1. B4NPAs2 (R3m): PET-OMat-S (machine-learned potential) V/N 11 A^3/atom
2. forsterite (magnesium orthosilicate) (Pnma), at 1.5 GPa: rigid-ion Morse (force field) V/N 10 A^3/atom [experiment: Mg2SiO4 (Pnma) at ambient pressure: volume 10.34 Å³/atom (diffraction)]